{"formula": "RbLiHgTe2", "sg": "I-4m2", "xc": "GGA-PBEsol", "formation energy from the elements [eV per atom]": -0.75}
{"formula": "Ni2Bi", "sg": "Fd-3m", "xc": "HSE", "formation energy from the elements [eV per atom]": 0.17}
{"formula": "silver thallium sulfide AgTlS", "sg": "No. 129", "xc": "HSE", "remark": "doubtful: it includes the strain energy of another functional's geometry", "formation energy from the elements [eV per atom]": -0.23, "expt.": "AgTlS (phase not stated): formation enthalpy = -72.9 kJ/mol, or -0.252 eV/atom (298 K, EMF)"}
{"formula": "Zr-Ru-Cu-Zn compound ZrRuCuZn", "sg": "No. 47", "xc": "GGA-PBEsol", "formation energy from the elements [eV per atom]": -0.22}
{"formula": "ordered Ba₀.₅Ca₀.₅F₂", "sg": "No. 141", "xc": "r²SCAN", "formation energy from the elements [eV per atom]": -4.16}
{"formula": "Cu4SiGeS4Te2", "sg": "Cm", "xc": "MACE-MPA-0 (machine-learned potential)", "formation energy from the elements [eV per atom]": -0.28}
{"formula": "SrAg2Te2", "sg": "I4/mmm", "xc": "vdW-DF3-opt2", "formation energy from the elements [eV per atom]": -0.67}
{"formula": "In-Sn compound InSn₃", "sg": "No. 139", "xc": "r²SCAN", "formation energy from the elements [eV per atom]": 0.17}
{"formula": "Pt₂ZrS₃Se₃", "sg": "No. 156", "xc": "HSE06+D3(BJ)", "formation energy from the elements [eV per atom]": -0.84}
{"formula": "ScPbO₂F", "sg": "No. 11", "xc": "SevenNet-0 (machine-learned potential)", "formation energy from the elements [eV per atom]": -2.70}
{"formula": "NaPS₂", "sg": "No. 15", "xc": "r²SCAN", "formation energy from the elements [eV per atom]": -0.68}
{"formula": "ordered SnS₁.₂₅Se₀.₇₅", "sg": "No. 6", "xc": "rVV10", "formation energy from the elements [eV per atom]": -0.42}
{"formula": "stannite SnZnCu₂S₄", "xc": "DFT-LDA", "remark": "doubtful: it includes the strain energy of another functional's geometry", "formation energy from the elements [eV per atom]": -0.56, "expt.": "SnZnCu2S4 (I-4): formation enthalpy = -468 kJ/mol (at 298 K, by reaction calorimetry from simple sulphides)"}
{"formula": "ordered In₀.₅Ga₂.₅BSb₄", "sg": "No. 160", "xc": "r²SCAN", "formation energy from the elements [eV per atom]": 0.05}
{"formula": "Ca-Pd-Au compound CaPd₃Au₂", "sg": "No. 191", "xc": "SCAN", "remark": "doubtful: it includes the strain energy of another functional's geometry", "formation energy from the elements [eV per atom]": -0.52}
{"formula": "Mg6HgSe3Te4", "sg": "R3m", "xc": "HSE", "formation energy from the elements [eV per atom]": -1.05}
{"formula": "Ir-Sn compound IrSn₂", "sg": "No. 136", "xc": "optB86b-vdW", "formation energy from the elements [eV per atom]": -0.18}
{"formula": "GdCuO2", "sg": "P63/mmc", "xc": "r²SCAN", "formation energy from the elements [eV per atom]": -2.50}
{"formula": "cesium lanthanum sulfide CsLaS₂", "sg": "No. 160", "xc": "GGA-PBEsol", "formation energy from the elements [eV per atom]": -1.89}
{"formula": "Mg6IrAg2", "sg": "P-3m1", "xc": "PET-OMAD-S (machine-learned potential)", "formation energy from the elements [eV per atom]": -0.15}
{"formula": "NaBa2TlI6", "sg": "R3", "xc": "r²SCAN", "formation energy from the elements [eV per atom]": -1.80}
{"formula": "zirconium molybdenum carbide Zr₂Mo₂C₃", "sg": "No. 166", "xc": "GGA-PBEsol", "formation energy from the elements [eV per atom]": -0.59}
{"formula": "ordered ZnS₀.₂₅Te₀.₇₅", "sg": "No. 156", "xc": "GGA-PBEsol", "formation energy from the elements [eV per atom]": -0.45}
{"formula": "francium barium chloride Fr₂BaCl₄", "sg": "No. 139", "xc": "GGA-PBEsol", "formation energy from the elements [eV per atom]": -2.18}
{"formula": "CsH2I", "sg": "Pmmn", "xc": "PBEsol+D3", "formation energy from the elements [eV per atom]": -0.93}
{"formula": "potassium palladium oxide K₂PdO₂", "sg": "No. 36", "xc": "MS-B86bl", "formation energy from the elements [eV per atom]": -0.94}
{"formula": "Os-Ir compound OsIr₇", "sg": "No. 225", "xc": "SevenNet-0 (machine-learned potential)", "formation energy from the elements [eV per atom]": 0.00}
{"formula": "ordered ZnSe₀.₅Te₀.₅", "sg": "No. 156", "xc": "GGA-PBEsol", "formation energy from the elements [eV per atom]": -0.50}
{"formula": "LiAgSe", "sg": "Cmme", "xc": "WC", "remark": "doubtful: it includes the strain energy of another functional's geometry", "formation energy from the elements [eV per atom]": -0.60}
{"formula": "Sc2S3", "sg": "Fddd", "xc": "vdW-DF3-opt2", "remark": "doubtful: it includes the strain energy of another functional's geometry", "formation energy from the elements [eV per atom]": -2.13, "expt.": "formation enthalpy = -1171.5 kJ/mol, or -2.4284 eV/atom (298 K)"}
{"formula": "K₂SF₄Cl₂", "sg": "No. 87", "xc": "r²SCAN", "formation energy from the elements [eV per atom]": -1.87}
{"formula": "tantalum niobium carbide TaNb₂C₂", "sg": "No. 71", "xc": "GGA-PBEsol", "formation energy from the elements [eV per atom]": -0.64}